compound; symmetry; system; method; remark; result; measured
Mo2GaC MAX phase; P63/mmc, No. 194; -; PET-OMAD-S (machine-learned potential); -; formation energy from the elements -0.2 eV per atom; -
orthorhombic Ag3AuCu2Sn2; Amm2, No. 38; -0.75% biaxial strain parallel to (001); rSCAN; -; "density of states within about 0.2 eV of the Fermi energy 0.258 states/eV per atom; average in-plane stress (tensile positive) -0.571 GPa"; -
monoclinic MnZnAl4Te8; C2, No. 5; -; MACE-MPA-0 (machine-learned potential); -; atomic volume 32 Å³/atom; -
orthorhombic ordered In0.75Ga0.25; Cmmm, No. 65; pressure: 2 GPa; DFT-PBEsol; doubtful; average electron speed at the Fermi level 10.93 10⁵ m/s; -
antifluorite Mg2Si; -; -; MS2; -; atomic volume 21 Å³/atom; volume 21.34 Å³/atom (diffraction)
AlWMo; Imm2; at 4 GPa; WC; -; calculated energy gap 0.0 eV; -
tetragonal Ba3Hf2SnO9; P4/mmm, No. 123; -; MACE-MPA-0 (machine-learned potential); -; atomic volume 15 Å³/atom; -
RbAlO2; Fd-3m; -; DFT-PBEsol; -; "unit-cell parameter a 8.049 Å; ρ_calc 3.679 g/cm³; mean distance to the closest neighbouring atom 2.141 Å"; a = 7.91 Å (diffraction)
orthorhombic SbBiCl4I4; Pmmm, No. 47; -; PBE+D3(BJ); -; atomic volume 33 Å³/atom; -
1T-SnSSe; -; -; hybrid DFT (HSE06); -; calculated energy gap 1.4 eV; SnSSe (alloy, P-3m1): band gap 1.59 eV (nanostructure, diffuse reflectance)
monoclinic ordered In0.5Al1.5Se3; Cm, No. 8; -; MACE-MPA-0 (machine-learned potential); -; "Hill shear modulus 21.61 GPa; Young's modulus (Voigt–Reuss–Hill average) 56.92 GPa; VRH Poisson's ratio 0.317; polycrystalline longitudinal sound velocity 4.193 km/s; vt (polycrystal) 2.170 km/s; elastic Debye temperature θD 249.9 K"; -
triclinic NaMnP2O7; P-1, No. 2; -; DFT (r2SCAN); -; largest local magnetic moment (spin contribution) 3.800 μ_B; -